{"formula": "orthorhombic LiCuInS3", "sg": "Imm2, #44", "case": "at 1.5 gigapascals", "xc": "PBE", "unit-cell edge length a [angstrom]": 3.547, "unit-cell parameter b [angstrom]": 4.479, "lattice constant c [angstrom]": 14.15, "ρ [g/cm³]": 4.158, "average nearest-neighbor distance [angstrom]": 2.381, "shortest Cu nearest-neighbour distance [angstrom]": 2.251}
{"formula": "Sc2YAlAs4", "sg": "Pmmm", "case": "at 5 GPa", "xc": "PBEsol", "unit-cell edge length a [angstrom]": 3.786, "unit-cell parameter b [angstrom]": 5.453, "lattice constant c [angstrom]": 7.548, "ρ [g/cm³]": 5.386, "average nearest-neighbor distance [angstrom]": 2.630, "As-site bond length averaged over the 6 nearest neighbours [angstrom]": 2.693}
{"formula": "monoclinic ordered CsCl0.5Br0.5", "sg": "C2/m, #12", "case": "(001) biaxial strain, ε = -0.8%", "xc": "PBE", "unit-cell edge length a [angstrom]": 16.82, "unit-cell parameter b [angstrom]": 5.071, "lattice constant c [angstrom]": 8.939, "ρ [g/cm³]": 3.375, "average nearest-neighbor distance [angstrom]": 3.574, "shortest Br nearest-neighbour distance [angstrom]": 3.632}
{"formula": "rhombohedral Ca2AsF", "sg": "R-3m, #166", "case": "at 10 gigapascals", "xc": "PBEsol", "unit-cell edge length a [angstrom]": 4.945, "ρ [g/cm³]": 4.053, "Ca-site bond length averaged over the 14 nearest neighbours [angstrom]": 3.072}
{"formula": "CuAlTi2O6", "sg": "R3", "case": "-1.5% biaxial strain in the (0001) plane", "xc": "r2SCAN", "unit-cell edge length a [angstrom]": 4.940, "lattice constant c [angstrom]": 13.63, "ρ [g/cm³]": 4.882, "average nearest-neighbor distance [angstrom]": 1.886, "shortest Al nearest-neighbour distance [angstrom]": 1.882, "maximum distance from Al to its first-shell neighbors [angstrom]": 1.956}
{"formula": "cubic Gd4PtGa12", "sg": "Im-3m, #229", "xc": "PBE+U", "unit-cell edge length a [angstrom]": 8.695}
{"formula": "rhombohedral CaBi2SnO6", "sg": "R-3, #148", "case": "(0001) biaxial strain, ε = +1.5%", "xc": "PBE", "unit-cell edge length a [angstrom]": 6.190, "lattice constant c [angstrom]": 14.42, "ρ [g/cm³]": 7.001, "average nearest-neighbor distance [angstrom]": 2.178, "shortest O nearest-neighbour distance [angstrom]": 2.111, "maximum distance from O to its first-shell neighbors [angstrom]": 2.547}
{"formula": "trigonal YYbAl2O6", "sg": "P-3m1, #164", "xc": "PBEsol", "unit-cell edge length a [angstrom]": 3.407, "lattice constant c [angstrom]": 11.37, "ρ [g/cm³]": 5.984, "average nearest-neighbor distance [angstrom]": 1.926}
{"formula": "orthorhombic RbKCrO3", "sg": "Cmce, #64", "xc": "PBE+U", "unit-cell edge length a [angstrom]": 5.852, "unit-cell parameter b [angstrom]": 11.86, "lattice constant c [angstrom]": 13.09}
{"formula": "orthorhombic Sn2CSi5", "sg": "Cmm2, #35", "case": "uniaxially strained by -0.75% along [010]", "xc": "r2SCAN", "unit-cell edge length a [angstrom]": 7.619, "unit-cell parameter b [angstrom]": 7.705, "lattice constant c [angstrom]": 5.530, "ρ [g/cm³]": 3.988, "average nearest-neighbor distance [angstrom]": 2.211, "shortest Sn nearest-neighbour distance [angstrom]": 2.294}
{"formula": "hexagonal NbMo2ReS8", "sg": "P-6m2, #187", "case": "(0001) biaxial strain, ε = -0.5%", "xc": "PBE+D3(BJ)", "unit-cell edge length a [angstrom]": 3.187, "lattice constant c [angstrom]": 23.76, "ρ [g/cm³]": 5.781, "average nearest-neighbor distance [angstrom]": 2.410, "shortest Re nearest-neighbour distance [angstrom]": 2.386, "maximum distance from Re to its first-shell neighbors [angstrom]": 2.386}
{"formula": "tetragonal BaSrHfSnO6", "sg": "P42/mmc, #131", "xc": "PBEsol", "unit-cell edge length a [angstrom]": 5.803, "lattice constant c [angstrom]": 8.257, "ρ [g/cm³]": 7.383, "average nearest-neighbor distance [angstrom]": 2.224, "shortest Hf nearest-neighbour distance [angstrom]": 2.051, "maximum distance from Hf to its first-shell neighbors [angstrom]": 2.064}
{"formula": "cubic TaW3", "sg": "Pm-3n, #223", "xc": "PBEsol", "unit-cell edge length a [angstrom]": 5.086, "ρ [g/cm³]": 18.49, "average nearest-neighbor distance [angstrom]": 2.618, "shortest W nearest-neighbour distance [angstrom]": 2.543, "maximum distance from W to its first-shell neighbors [angstrom]": 3.114}
{"formula": "monoclinic ScAlO3", "sg": "C2/m, #12", "case": "(001) biaxial strain, ε = +4.5%", "xc": "PBEsol", "unit-cell edge length a [angstrom]": 13.16, "unit-cell parameter b [angstrom]": 3.256, "lattice constant c [angstrom]": 5.721, "ρ [g/cm³]": 3.331, "average nearest-neighbor distance [angstrom]": 1.848, "shortest Sc nearest-neighbour distance [angstrom]": 2.051, "observed": "unstrained ScAlO3 (perovskite, Pnma): density = 4.28 g/cm³"}
{"formula": "orthorhombic InGaTeSe", "sg": "Ima2, #46", "case": "uniaxially strained by +1% along [100]", "xc": "r2SCAN", "unit-cell edge length a [angstrom]": 6.586, "unit-cell parameter b [angstrom]": 8.379, "lattice constant c [angstrom]": 8.338, "ρ [g/cm³]": 5.646, "average nearest-neighbor distance [angstrom]": 2.706, "shortest In nearest-neighbour distance [angstrom]": 3.293}
{"formula": "tetragonal PtNi3Al4", "sg": "P4/mmm, #123", "case": "(001) biaxial strain, ε = +0.8%", "xc": "PBE", "unit-cell edge length a [angstrom]": 2.937, "lattice constant c [angstrom]": 11.88, "ρ [g/cm³]": 7.765, "average nearest-neighbor distance [angstrom]": 2.535, "shortest Pt nearest-neighbour distance [angstrom]": 2.667, "maximum distance from Pt to its first-shell neighbors [angstrom]": 3.091}
{"formula": "orthorhombic CsZnMnF6", "sg": "Imma, #74", "xc": "PBE+U", "unit-cell edge length a [angstrom]": 7.300, "unit-cell parameter b [angstrom]": 7.820, "lattice constant c [angstrom]": 10.45}
{"formula": "tetragonal Rh2Ni7Cu19", "sg": "P4mm, #99", "xc": "PBE", "unit-cell edge length a [angstrom]": 3.647, "lattice constant c [angstrom]": 24.93}
{"formula": "orthorhombic Rb2AgSb", "sg": "Cmcm, #63", "case": "(100) biaxial strain, ε = +1.6%", "xc": "PBEsol", "unit-cell edge length a [angstrom]": 10.84, "unit-cell parameter b [angstrom]": 8.461, "lattice constant c [angstrom]": 6.547, "ρ [g/cm³]": 4.430, "average nearest-neighbor distance [angstrom]": 3.181, "shortest Ag nearest-neighbour distance [angstrom]": 2.684}
{"formula": "monoclinic ordered Cd0.25Zn0.75Te", "sg": "Cm, #8", "case": "(001) biaxial strain, ε = -1.5%", "xc": "PBEsol", "unit-cell edge length a [angstrom]": 14.26, "unit-cell parameter b [angstrom]": 4.293, "lattice constant c [angstrom]": 7.666, "ρ [g/cm³]": 5.867, "average nearest-neighbor distance [angstrom]": 2.631, "shortest Cd nearest-neighbour distance [angstrom]": 2.765}
{"formula": "tetragonal TiWRu2", "sg": "P4/mmm, #123", "case": "(001) biaxial strain, ε = +3%", "xc": "PBEsol", "unit-cell edge length a [angstrom]": 3.046, "lattice constant c [angstrom]": 6.347, "ρ [g/cm³]": 12.24, "average nearest-neighbor distance [angstrom]": 2.648, "shortest W nearest-neighbour distance [angstrom]": 2.733, "maximum distance from W to its first-shell neighbors [angstrom]": 3.173}
{"formula": "monoclinic ZrTi3Si3Ge", "sg": "Pm, #6", "case": "(001) biaxial strain, ε = -1.5%", "xc": "PBEsol", "unit-cell edge length a [angstrom]": 5.016, "unit-cell parameter b [angstrom]": 3.586, "lattice constant c [angstrom]": 7.223, "ρ [g/cm³]": 5.325, "average nearest-neighbor distance [angstrom]": 2.486, "shortest Zr nearest-neighbour distance [angstrom]": 2.593}
{"formula": "rhombohedral Ga3Al2Sb3Bi2", "sg": "R3m, #160", "case": "(0001) biaxial strain, ε = +1%", "xc": "PBEsol", "unit-cell edge length a [angstrom]": 4.437, "lattice constant c [angstrom]": 53.51, "ρ [g/cm³]": 5.715, "average nearest-neighbor distance [angstrom]": 2.685, "shortest Ga nearest-neighbour distance [angstrom]": 2.654, "maximum distance from Ga to its first-shell neighbors [angstrom]": 2.736}
{"formula": "monoclinic In2GaYN4", "sg": "Pm, #6", "case": "at 6 gigapascals", "xc": "r2SCAN", "unit-cell edge length a [angstrom]": 5.417, "unit-cell parameter b [angstrom]": 3.473, "lattice constant c [angstrom]": 6.150, "ρ [g/cm³]": 6.378, "average nearest-neighbor distance [angstrom]": 2.046, "shortest Y nearest-neighbour distance [angstrom]": 2.190}
{"formula": "wurtzite ZnTe", "xc": "PBE", "unit-cell edge length a [angstrom]": 4.360, "lattice constant c [angstrom]": 7.176, "ρ [g/cm³]": 5.426, "average nearest-neighbor distance [angstrom]": 2.675, "shortest Te nearest-neighbour distance [angstrom]": 2.675, "maximum distance from Te to its first-shell neighbors [angstrom]": 2.682, "observed": "a = 4.31, c = 7.09 Å (hexagonal high-temperature form, high-temperature form, above 430 C); ZnTe (zincblende, F-43m): density = 5.7 g/cm³"}
{"formula": "triclinic MoRe2Se4", "sg": "P1, #1", "xc": "r2SCAN", "unit-cell edge length a [angstrom]": 6.727, "unit-cell parameter b [angstrom]": 6.731, "lattice constant c [angstrom]": 6.732, "ρ [g/cm³]": 8.598, "average nearest-neighbor distance [angstrom]": 2.528, "shortest Mo nearest-neighbour distance [angstrom]": 2.539}
{"formula": "TaMoSTe3", "sg": "P3m1", "case": "-2.4% uniaxial strain along [1-100]", "xc": "rev-vdW-DF2", "unit-cell edge length a [angstrom]": 3.453, "lattice constant c [angstrom]": 13.66, "ρ [g/cm³]": 8.019, "average nearest-neighbor distance [angstrom]": 2.640, "shortest S nearest-neighbour distance [angstrom]": 2.457, "maximum distance from S to its first-shell neighbors [angstrom]": 2.485}
{"formula": "NiCuIn", "sg": "P3m1", "xc": "PBE", "unit-cell edge length a [angstrom]": 4.225, "lattice constant c [angstrom]": 2.858, "ρ [g/cm³]": 8.908, "average nearest-neighbor distance [angstrom]": 2.555}
{"formula": "FeCoW2O8", "sg": "P2", "xc": "PBE", "unit-cell edge length a [angstrom]": 4.701, "unit-cell parameter b [angstrom]": 5.737, "lattice constant c [angstrom]": 4.970, "ρ [g/cm³]": 7.562, "average nearest-neighbor distance [angstrom]": 1.904, "lattice angle β of the conventional cell [deg]": 90.22}
{"formula": "monoclinic Ga2Al2SnO8", "sg": "C2/m, #12", "xc": "PBEsol", "unit-cell edge length a [angstrom]": 11.88, "unit-cell parameter b [angstrom]": 3.039, "lattice constant c [angstrom]": 9.513, "ρ [g/cm³]": 5.102, "average nearest-neighbor distance [angstrom]": 1.871, "lattice angle β of the conventional cell [deg]": 123.4}
{"formula": "Co3Si", "sg": "P63/mmc", "case": "spins ferromagnetic", "xc": "PBEsol", "unit-cell edge length a [angstrom]": 4.919, "lattice constant c [angstrom]": 3.930, "ρ [g/cm³]": 8.264, "average nearest-neighbor distance [angstrom]": 2.418, "observed": "Co3Si (P63/mmc): a = 4.98, c = 4.07 Å (powder)"}
{"formula": "tetragonal CoNi2Sn6", "sg": "I4/mmm, #139", "xc": "PBEsol", "unit-cell edge length a [angstrom]": 4.359, "lattice constant c [angstrom]": 18.50, "ρ [g/cm³]": 8.394, "average nearest-neighbor distance [angstrom]": 2.660, "shortest Sn nearest-neighbour distance [angstrom]": 2.656, "maximum distance from Sn to its first-shell neighbors [angstrom]": 3.107}